Q: What does HSE06 hybrid DFT give for the (110) surface plane of rock-salt NaBr (thickness t = 10.5 Å)?
A: The VBM depth below vacuum is 6.8 eV.

Q: What does DFT (PBEsol) give for the (11-20) surface plane of InZnScO4 (R3m, rhombohedral) (thickness t = 5.2 Å)?
A: The VBM depth below vacuum is 5.3 eV.

Task: estimate the DFT (PBE) result for the (100) surface plane of AgInTe2 (P-42_1m, tetragonal) (thickness t = 7.3 Å).
Answer: VBM depth below vacuum 5.1 eV

Task: estimate the PBE+D3(BJ) result for a nanosheet of BiSbSe2Te (R-3m, rhombohedral) (3-layer-thick film).
Answer: VBM depth below vacuum 5.2 eV

Task: estimate the DFT (PBEsol) result for the (001) surface of TiGe2O6 (C2) (5.8 Å film).
Answer: VBM depth below vacuum 7.3 eV

Q: What does HSE06@PBE give for the (001) surface plane of ordered Ge0.5Sn0.5O2 (P2_1/c, monoclinic) (thickness t = 10.3 Å)?
A: The VBM depth below vacuum is 8.6 eV.

Task: estimate the HSE03 result for a sheet of Zr3Se2S4.
Answer: VBM depth below vacuum 6.5 eV

As measured, the (110) surface of GaSb (F-43m) has an ionisation energy of 4.91 eV ((110) face).
Q: What does DFT-LDA give for the (110) surface plane of cubic GaSb (thickness t = 11.0 Å)?
A: The VBM depth below vacuum is 4.7 eV.